Computed values

Calculations on W3Ti (P4/mmm) with PET-OMAD-S (machine-learned potential) yield a bulk modulus B_0 of 241 GPa.
With r2SCAN meta-GGA, we obtain for AsMo₂P (Pmc2₁, No. 26) a V/N of 15.4 Å3/atom.
Calculations on HfSeTe (P3m1, No. 156) with r2SCAN+rVV10 (remark: without LO-TO splitting) yield a highest phonon wavenumber at q = 0 (without LO–TO splitting) of 204 cm⁻¹.
Calculations on P₂Rb₄Sn (R3̄m, No. 166) with optB88-vdW yield a density of states N(E) averaged over approximately E_F ± 0.2 eV of 1.333 states/eV per atom.
Calculations on MoN₄Zn₃ (Pmn2₁, No. 31) with DFT-LDA (remark: doubtful: it includes the strain energy of another functional's geometry) yield a ΔE_f of -0.49 eV per atom.
Calculations on FeSi₂Y (C2/m, No. 12) with r2SCAN+rVV10 yield a density of states N(E) averaged over approximately E_F ± 0.4 eV of 0.641 states/eV per atom.
With DFT (PBEsol), we obtain for Hf₂PbS₆Sr (Imm2, No. 44) (remark: doubtful) an effective mass of electrons of 0.37 mₑ.
Calculations on Y2In (P63/mmc) (-1.2% uniaxial strain along [1-100]) with DFT (PBEsol) yield a density of states N(E) averaged over approximately E_F ± 0.2 eV of 1.397 states/eV per atom, a strain energy per atom of 0.666 meV per atom and an applied uniaxial stress (σ > 0 for tension) of -0.704 GPa.
Calculations on In5P4Sb (Imm2) (-1.2% biaxial strain in the (100) plane) with r2SCAN+D3(BJ)-ATM+SOC yield a V/N of 26.7 Å3/atom.
Calculations on AsPRh₃ (I2₁2₁2₁, No. 24) ((100) biaxial strain, ε = +1.6%) with r2SCAN meta-GGA yield a wavenumber of the lowest-lying optical phonon at the Brillouin zone centre (negative if imaginary) of -64.94 cm⁻¹.
Calculations on Zr2CSb (R-3m) with DFT (PBEsol) yield a θ_D from elastic constants of 319.6 K.
With DFT (PBEsol), we obtain for Pt₇Sn (Fm3̄m, No. 225) a bulk modulus B_0 of 257 GPa.
With AM05, we obtain for CMo₃N₃Zr (P3m1, No. 156) a density of states N(E) averaged over approximately E_F ± 0.2 eV of 0.383 states/eV per atom.
With DFT (PBEsol), we obtain for Al₂As₃PSr₃ (C2, No. 5) (uniaxial [100] strain of +1.2%) a strain energy per atom of 0.909 meV per atom and an applied uniaxial stress (σ > 0 for tension) of 0.939 GPa.
Calculations on In (I4/mmm, No. 139) with PBEsol+D3(BJ) yield a computed energy band gap of 0.00 eV. Measurements on it find a band gap of 0 eV (a metal, no gap).
Calculations on LaCoZn (P-6m2) with WC yield a ΔE_f of -0.09 eV per atom.
Calculations on CaAg2GeSi (I4mm) with MACE-MPA-0 (machine-learned potential) yield a ΔE_f of -0.30 eV per atom.
Calculations on Fe3Cu3Sb2As (P-6) with DFT (PBEsol) (remark: not the ground state) yield a net magnetic moment μ of 0.84 μ_B/atom.
With DFT-LDA, we obtain for YBiO2I2 (P4mm) a V/N of 22.9 Å3/atom.
With r2SCAN meta-GGA, we obtain for S₂Sc₃Se₂ (C2/m, No. 12) a density of states N(E) averaged over approximately E_F ± 0.2 eV of 0.292 states/eV per atom.
With r2SCAN meta-GGA, we obtain for CaO₆SrTi₂ (R3, No. 146) a ⟨ε_∞⟩ of 4.342, a n_avg (long-wavelength limit, mean over directions) of 2.084 and a birefringence n_∥ − n_⊥ relative to the optic axis of -0.217.
Calculations on CrIrO₄ (Cmmm, No. 65) with r2SCAN meta-GGA yield a net magnetic moment μ of 0.23 μ_B/atom.
With MACE-MPA-0 (machine-learned potential), we obtain for Sc3Pd2Pt (P4/mmm) (remark: without LO-TO splitting) a highest phonon wavenumber at q = 0 (without LO–TO splitting) of 215 cm⁻¹.
With r2SCAN meta-GGA, we obtain for Mo2ZnC (P-6m2) a resistivity ρ at 300 K of 37.9 uOhm cm.